DFT (r2SCAN) gives rhombohedral Ga₂NP (No. 160) (remark: doubtful: it includes the strain energy of another functional's geometry) an E_form of -0.3 eV/atom.
PET-OMat-S (machine-learned potential) gives monoclinic Ni₅PtMn₆ (No. 10) an E_form of -0.1 eV/atom.
RPBE gives Sn3S2Se4 (P-3m1) (remark: doubtful: it includes the strain energy of another functional's geometry) an E_form of -0.2 eV/atom.
DFT (PBE) predicts that hexagonal tungsten mononitride (No. 186) has an E_form of -0.1 eV/atom. In experiments on WN (phase not stated), the formation enthalpy is -24 kJ/mol.
DFT (PBE) gives tetragonal ZnCa₂N₂ (No. 139) (remark: doubtful: it includes the strain energy of another functional's geometry) an E_form of -0.7 eV/atom. When it is measured, the formation enthalpy is -379 kJ/mol, or -0.785 eV/atom (298 K, calorimetry).
rVV10 predicts that monoclinic PtSnS₂Se₂ (No. 12) has an E_form of -0.4 eV/atom.
DFT (PBEsol) gives NaIn2 (I4/mmm) an E_form of -0.1 eV/atom.
TPSS gives trigonal PtSi₅C₅Sn (No. 156) (remark: doubtful: it includes the strain energy of another functional's geometry) an E_form of 0.0 eV/atom.
DFT (r2SCAN) gives trigonal Al₂Ta₃Ti₃C₄ (No. 156) an E_form of -0.8 eV/atom.
PBE+U gives KV8O13 (P1) an E_form of -2.5 eV/atom.
WC gives monoclinic CdPb₅Se₆ (No. 12) (remark: doubtful: it includes the strain energy of another functional's geometry) an E_form of -0.6 eV/atom.
SevenNet-l3i5 (machine-learned potential) gives VGeSi (Fdd2) an E_form of -0.3 eV/atom.
PET-OMat-S (machine-learned potential) gives orthorhombic GaIn₂PAs₂ (No. 44) an E_form of -0.3 eV/atom.
PET-OMat-S (machine-learned potential) gives orthorhombic Al₂Co (No. 70) an E_form of -0.4 eV/atom.
LAK predicts that orthorhombic NbTaO₅ (No. 26) (remark: doubtful: it includes the strain energy of another functional's geometry) has an E_form of -2.9 eV/atom.
r²SCAN+D3(BJ) predicts that rhombohedral Bi₃SbSe₆ (No. 166) (remark: doubtful: it includes the strain energy of another functional's geometry) has an E_form of -0.4 eV/atom.
DFT (PBEsol) predicts that tetragonal GaRuLa₂O₆ (No. 123) has an E_form of -2.4 eV/atom.
PET-OMAD-S (machine-learned potential) predicts that CdSnNAs (R3m) has an E_form of 0.3 eV/atom.
DFT (r2SCAN) predicts that tetragonal ordered In₀.₈Al₀.₂P₀.₄As₀.₆ (No. 119) has an E_form of -0.4 eV/atom.
DFT (r2SCAN) gives Ag2YInSe4 (I-4) an E_form of -0.9 eV/atom.
DFT (PBE) gives orthorhombic MnW₂B₂ (No. 55) an E_form of -0.4 eV/atom.
DFT (PBE) predicts that rhombohedral Co₃RhSi₄ (No. 146) has an E_form of -0.6 eV/atom.
SevenNet-l3i5 (machine-learned potential) gives hexagonal molybdenum monocarbide (No. 194) an E_form of 0.0 eV/atom. Experiment gives MoC (simple hexagonal, P-6m2) a formation enthalpy of -8.4 kJ/mol, or -0.0435 eV/atom (298 K).
DFT (PBEsol) gives WC-type molybdenum mononitride an E_form of -0.5 eV/atom. When MoN (phase not stated) is measured, the formation enthalpy is -17 kcal/mol, or -0.369 eV/atom.